| crystal | symmetry | case | experiment | theory | result |
|---|---|---|---|---|---|
| TiNb3C2N2 | P3m1 | +1% biaxial strain in the (0001) plane | - | DFT (PBE) | N(E) within ~0.4 eV of EF 0.537 states/eV per atom; strain energy 4.163 meV atom⁻¹; mean in-plane normal stress in the tension-positive convention 6.054 GPa |
| Hf2ZrS6 | #148 | (0001) plane strained biaxially by +1.5% | - | DFT (PBE) | directional harmonic mean hole mass ⟨1/mh*⟩⁻¹ 0.687 m₀ |
| 4H-SiC | - | (0001) plane strained biaxially by +1.2% | unstrained SiC (R3m): volume = 10.35 Å³/atom (diffraction) | Tersoff (force field) | cell volume per atom 10 Å³/atom |
| MoSTe | #164 | (0001) plane strained biaxially by +1.6% | - | SevenNet-l3i5+D3(BJ) (machine-learned potential) | strain energy 4.870 meV atom⁻¹; mean in-plane normal stress in the tension-positive convention 2.288 GPa |